{"compound": "K2NiF4-type Sr2RuO4", "method": "r2SCAN+D3", "elastic constant C33 [GPa]": 261, "elastic constant C44 [GPa]": 65.1, "elastic constant C66 [GPa]": 59.6, "observed": "C33 = 257.2 GPa (tetragonal layered perovskite, single crystal, 4 K, resonant ultrasound spectroscopy), C44 = 65.7 GPa (300 K, resonant ultrasound spectroscopy), C66 = 65.5 GPa (tetragonal layered perovskite, single crystal, 4 K, resonant ultrasound spectroscopy)"}
{"compound": "chalcopyrite CdGeAs2", "space_group": "#122", "method": "AM05", "elastic constant C33 [GPa]": 78.0, "elastic constant C44 [GPa]": 39.7, "elastic constant C66 [GPa]": 38.4, "observed": "C33 = 86.6 GPa (single crystal), C44 = 42.1 GPa (tetragonal, single crystal, 298 K), C66 = 42.3 GPa (single crystal)"}
{"compound": "ErVO4", "space_group": "#141", "method": "vdW-DF-cx", "elastic constant C33 [GPa]": 322, "elastic constant C44 [GPa]": 47.7, "elastic constant C66 [GPa]": 19.1, "observed": "C33 = 313 GPa (Brillouin scattering), C44 = 50.1 GPa (Brillouin scattering), C66 = 17.7 GPa (Brillouin scattering)"}
{"compound": "rhombohedral LaAlO3", "space_group": "#167", "method": "vdW-DF-cx", "elastic constant C33 [GPa]": 390, "elastic constant C44 [GPa]": 115, "elastic constant C66 [GPa]": 87.3, "observed": "C33 = 411 GPa (Brillouin scattering and ultrasound), C44 = 121 GPa (Brillouin scattering and ultrasound), C66 = 93 GPa (Brillouin scattering and ultrasound)"}
{"compound": "fcc Ca", "space_group": "#225", "method": "r2SCAN+D3", "elastic constant C33 [GPa]": 23.0, "elastic constant C44 [GPa]": 16.6, "elastic constant C66 [GPa]": 16.6, "observed": "C44 = 16.3 GPa (fcc, single crystal, 295 K)"}
{"compound": "Cr2GaC", "space_group": "#194", "method": "optB86b-vdW", "elastic constant C33 [GPa]": 328, "elastic constant C44 [GPa]": 133, "elastic constant C66 [GPa]": 120}
{"compound": "rock-salt HfN", "space_group": "Fm-3m", "method": "HSE06+D3", "elastic constant C33 [GPa]": 684, "elastic constant C44 [GPa]": 136, "elastic constant C66 [GPa]": 136, "observed": "C44 = 150 GPa (295 K, neutron scattering)"}
{"compound": "Ta2AlC MAX phase", "space_group": "#194", "method": "PBE+D3", "elastic constant C33 [GPa]": 350, "elastic constant C44 [GPa]": 166, "elastic constant C66 [GPa]": 118}
{"compound": "rock-salt CaTe", "space_group": "Fm-3m", "method": "DFT-HSE06", "elastic constant C33 [GPa]": 87.8, "elastic constant C44 [GPa]": 20.0, "elastic constant C66 [GPa]": 20.0}
{"compound": "InN", "method": "vdW-DF3-opt2", "elastic constant C33 [GPa]": 214, "elastic constant C44 [GPa]": 46.4, "elastic constant C66 [GPa]": 52.9, "observed": "InN (P63mc): C33 = 265 GPa (film, grazing-incidence inelastic x-ray scattering), C44 = 55 GPa (film, grazing-incidence inelastic x-ray scattering), C66 = 58 GPa (film, grazing-incidence inelastic x-ray scattering)"}
{"compound": "wurtzite CdS", "space_group": "P63mc", "method": "vdW-DF-cx", "elastic constant C33 [GPa]": 90.8, "elastic constant C44 [GPa]": 13.3, "elastic constant C66 [GPa]": 14.5, "observed": "C33 = 94.1 GPa (hexagonal, single crystal, 298 K), C44 = 15 GPa (greenockite, 298 K), C66 = 16.3 GPa (300 K)"}
{"compound": "half-Heusler HfCoSb", "space_group": "F-43m", "method": "r2SCAN+D3", "elastic constant C33 [GPa]": 312, "elastic constant C44 [GPa]": 83.4, "elastic constant C66 [GPa]": 83.4}